{"compound": "TlAl31Ge16Te16", "space_group": "P2, no. 3", "method": "HSEsol", "cell volume per atom [Å3/atom]": 26.4}
{"compound": "ordered Ta0.5Nb2.5C2", "space_group": "C2/m, no. 12", "method": "r²SCAN", "shear modulus [GPa]": 140, "Young's modulus of elasticity [GPa]": 353}
{"compound": "FeCo2B", "space_group": "Pnma", "system": "(120) surface", "method": "r²SCAN", "workfunction [eV]": 4.50}
{"compound": "Zr2PTe", "space_group": "R3m, no. 160", "method": "r²SCAN", "enthalpy of formation [eV/atom]": -1.30}
{"compound": "chalcopyrite copper aluminium diselenide", "method": "an optimally tuned hybrid (PBE-based)", "SR exact-exchange weight from optimal tuning [%]": 27.9, "spread Ω of the Wannier function used in the optimal tuning [Å²]": 3.10}
{"compound": "Pb2SiSe4", "space_group": "P2_1/c, no. 14", "method": "r2SCAN+rVV10", "cell volume per atom [Å3/atom]": 28.4, "experiment": "volume = 27.97 Å³/atom (diffraction)"}
{"compound": "CaAl2Si2-type BaCd2As2", "space_group": "P-3m1, no. 164", "method": "HSE06", "calculated minimum vertical gap between the valence and conduction bands [eV]": 0.92, "calculated band gap with SOC [eV]": 0.81, "experiment": "band gap = 0.4 eV (CaAl2Si2-type trigonal, ceramic, four-probe electrical resistivity versus temperature)"}
{"compound": "Zr4Pt2N", "space_group": "Fd-3m, no. 227", "method": "r²SCAN", "enthalpy of formation [eV/atom]": -1.31}